Calculated properties

Experiment gives ZnTe (F-43m) an electron affinity of 3.53 eV. DFT-PBE gives the wurtzite zinc telluride (10-10) surface (15.1 Å slab) an E_vac − E_CBM of 3.74 eV.
DFT-PBE predicts that a (11-20) slab of lanthanum lutetium oxide (LaLuO3) (P3m1, trigonal) (3.8 Å slab) has an ionisation energy of 4.57 eV.
DFT-PBEsol gives Mg3ZnSi4N8 (P1) a cell volume per atom of 10.6 Å3/atom.
DFT-PBEsol predicts that ordered Sn0.5Si0.5O2 (Cmmm, orthorhombic) (remark: doubtful) has a theoretical electronic band gap of 2.07 eV.